When orthorhombic Mn2CoNiP2 [Pmn21] is calculated with MACE-MPA-0 (machine-learned potential), the V/N is 11.3 A^3/atom. We ran PBE on tetragonal Zn4SSe2Te [I-4] and found that its K0 is 55 GPa. We ran LDA on WMoO6 [Imma] and found that its V/N is 13.5 A^3/atom. We ran PET-OMat-S+D3(BJ) (machine-learned potential) on hexagonal ordered W0.5Mo0.5Se2 [P-6m2] ((0001) biaxial strain, ε = +0.75%) and found that its lowest Γ-point phonon frequency excluding acoustic modes (imaginary reported as negative) is 23.78 cm^-1. We ran PBEsol on tetragonal Hf2TiO6 [I4/mmm] (12 GPa) and found that its V/N is 9.7 A^3/atom. When rhombohedral CdHgSSe [R3m] is calculated with PBE, the formation enthalpy is -0.38 eV per atom. When tetragonal Ta2Nb2CN3 [I4/mmm] (5 GPa) is calculated with CHGNet 0.3.0 (machine-learned potential), the V/N is 10.9 A^3/atom. When unstrained MnS (F-43m) is measured, the volume is 21.95 Å³/atom (diffraction). When tetragonal MnS [I-4m2] ((001) biaxial strain, ε = +2%) is calculated with PBE, the V/N is 20.9 A^3/atom. We ran GLLB-SC on Mg3Cd4HgS8 [Pm] and found that its hole conductivity effective mass (directional harmonic mean) is 0.565 m_0. We ran PBE on trigonal PbCdSSe [P3m1] and found that its formation enthalpy is -0.49 eV per atom. We ran PBEsol on tetragonal Sr2NiCoO6 [P4/mmm] and found that its mean density of states in a window of roughly ±0.2 eV centred on EF is 0.827 states/eV per atom, its spin polarization ratio near the Fermi energy is -76.83 % and its largest local spin magnetic moment μ_spin is 1.832 μB. When tetragonal Fe2Co2Pt [I4mm] is calculated with PBE (remark: doubtful: it includes the strain energy of another functional's geometry), the formation enthalpy is -0.04 eV per atom. When cubic SnPb3Ge4 [P-43m] is calculated with MACE-MPA-0 (machine-learned potential), the Hill-averaged shear modulus GH is 12.71 GPa, the E_Hill is 33.68 GPa, the elastic stiffness coefficient c11 is 43.17 GPa, the elastic stiffness coefficient c12 is 26.61 GPa, the elastic stiffness coefficient c44 is 16.94 GPa and the ν (Hill average) is 0.325. When trigonal In2GaP3 [P3m1] is calculated with r²SCAN, the K0 is 73 GPa. We ran PBE on Pb2ZrTiO6 [P4mm] (-3% uniaxial strain along [110], other dimensions held) and found that its average electron effective mass is 0.80 m_0. We ran PET-OMAD-S (machine-learned potential) on rhombohedral ordered Sc0.5In0.5N [R-3m] ((0001) biaxial strain, ε = -1%) and found that its V/N is 11.7 A^3/atom. When orthorhombic ordered InAs0.5Sb0.5 [C222] is calculated with PBE, the unit-cell parameter a is 3.184 Å, the lattice parameter b is 8.055 Å, the c lattice constant is 8.073 Å, the theoretical density is 6.838 g/cm^3, the nearest-neighbor distance averaged over all atoms is 2.917 Å and the shortest bond length from In to its first coordination sphere is 2.872 Å. We ran r²SCAN on zinc-blende AlP [F-43m] (+1.6% biaxial strain in the (001) plane) and found that its hole conductivity effective mass (directional harmonic mean) is 0.385 m_0, its E(ε) − E(0) is 4.442 meV per atom and its average in-plane stress (tensile positive) is 2.140 GPa. We ran PBEsol on monoclinic Ge2SiN4 [Pm] and found that its unit-cell parameter a is 7.907 Å, its lattice parameter b is 3.024 Å, its c lattice constant is 7.913 Å, its theoretical density is 4.647 g/cm^3, its nearest-neighbor distance averaged over all atoms is 1.786 Å and its interaxial angle β in the conventional cell is 120.0 °. We ran LAK on a 2D form of ZrS2 and found that its E_vac − E_CBM is 5.16 eV. We ran RPBE on cubic Li2AgPd [Fm-3m] and found that its mean density of states in a window of roughly ±0.2 eV centred on EF is 0.253 states/eV per atom, its Hill-averaged shear modulus GH is 16.42 GPa, its E_Hill is 44.78 GPa, its elastic stiffness coefficient c11 is 59.27 GPa, its elastic stiffness coefficient c12 is 52.34 GPa and its elastic stiffness coefficient c44 is 39.66 GPa. We ran PBEsol on monoclinic Ta3VO10 [Pm] ((001) biaxial strain, ε = -0.8%) and found that its E(ε) − E(0) is 2.147 meV per atom and its average in-plane stress (tensile positive) is -3.064 GPa. When GaBAsSb [R3m] is calculated with LDA, the formation enthalpy is 0.24 eV per atom. When trigonal In4TeSeS2 [P3m1] is calculated with HSE03, the theoretical band-gap energy is 0.74 eV.